| compound | space group | case | theory | remark | result | experiment |
|---|---|---|---|---|---|---|
| Cu2ZrSeS2 | Cm | - | r2SCAN meta-GGA | - | calculated band gap 0.64 eV | - |
| WAu₅ | R32 | - | EAM (force field) | - | second-order elastic constant C44 24.08 GPa; isotropic Poisson ratio (VRH) 0.415; longitudinal sound speed in the polycrystalline material 3.311 km s⁻¹; transverse elastic wave velocity in the polycrystal 1.261 km s⁻¹; Debye characteristic temperature from elastic data 164.6 K | - |
| Hf2RhZn | Fm-3m | - | HSE06 hybrid DFT | - | formation enthalpy -0.50 eV per atom | - |
| chalcopyrite copper indium telluride | - | +1.8% shear strain between [110] and [001] | HSE06 hybrid DFT | - | calculated band gap 1.00 eV | unstrained CuInTe2 (I-42d): band gap = 0.95 eV |
| In₆P₂As₃Sb | P3m1 | - | MS1 | - | atomic volume 28.9 Å3/atom | - |
| PtHgS₂ | P3m1 | - | HSE06 hybrid DFT | doubtful: it relaxed to a cell whose proportions differ from the given one's by over 8% | formation enthalpy -0.33 eV per atom | - |
| KInC₂O₆ | R-3 | - | HSE06 hybrid DFT | - | calculated smallest direct gap 5.994 eV | - |
| ScCu₂Zn | Fm-3m | - | r2SCAN meta-GGA | - | formation enthalpy -0.27 eV per atom | - |
| SnGeSiO₆ | P312 | - | MACE-MPA-0+D3(BJ) (machine-learned potential) | - | atomic volume 9.8 Å3/atom | - |
| Y₃Au₂CuAl₃ | P-62m | - | DFT (PBEsol) | - | electron-phonon resistivity at 300 K 26.6 μΩ-cm | - |
| HgCdSn₂Se₄ | C2/m | - | DFT (PBEsol) | doubtful: this method may have relaxed the cell to another structure than the given one; without LO-TO splitting | maximum zone-center phonon frequency (no LO-TO splitting) 147 cm-1 | - |
| MgBeCd₄Se₂Te₄ | C2 | - | DFT (PBEsol) | without LO-TO splitting | maximum zone-center phonon frequency (no LO-TO splitting) 427 cm-1 | - |